At the revPBE level, orthorhombic NiB (nickel monoboride) [No. 63] shows a cell volume per atom of 8.2 Å3/atom. In the lab, it shows a volume of 8.02 Å³/atom (diffraction). According to B3LYP, CuInTe2 [I-42d] (on the r2SCAN+rVV10 structure) has a calculated minimum direct energy gap of 1.22 eV. As measured, it has a band gap of 0.95 eV. At the r2SCAN0 level, sellaite (magnesium difluoride) shows a compression modulus of 110 GPa. In the lab, MgF2 (P42/mnm) shows a bulk modulus of 101.9 GPa (298 K, ultrasonic pulse superposition). At the rVV10 level, tetragonal YAg2 [No. 139] shows an a-axis length of 3.762 Å and a unit-cell edge length c of 9.309 Å. Measurements on it find a = 3.701, c = 9.201 Å (MoSi2 type). According to vdW-DF2, α-manganous sulfate has an enthalpy of formation of -1.48 eV per atom. When it is measured, the formation enthalpy is -254.6 kcal/mol (298 K, evaluated from literature data). According to PBE0, Heusler Co2TiSn has an enthalpy of formation of -0.45 eV per atom. Experiment gives Co2TiSn (Fm-3m) a formation enthalpy of -154 kJ/mol, or -0.398 eV/atom (powder, 298 K, high-temperature direct synthesis calorimetry). According to PBEsol, at 300 K with vibrations, on the crystal relaxed again in that, titanite (calcium titanosilicate) [No. 15] has a cell volume per atom of 11.6 Å3/atom. Experiment gives CaTiSiO5 (C2/c) a volume of 11.43 Å³/atom (diffraction). At the DFT-PBE level, α-calcium dihydride shows an a-axis length of 5.901 Å, a lattice parameter b of 3.571 Å and a unit-cell edge length c of 6.766 Å. Experimentally, CaH2 (Pnma) has a = 5.925, b = 3.581, c = 6.776 Å (diffraction, on the paper's own axes).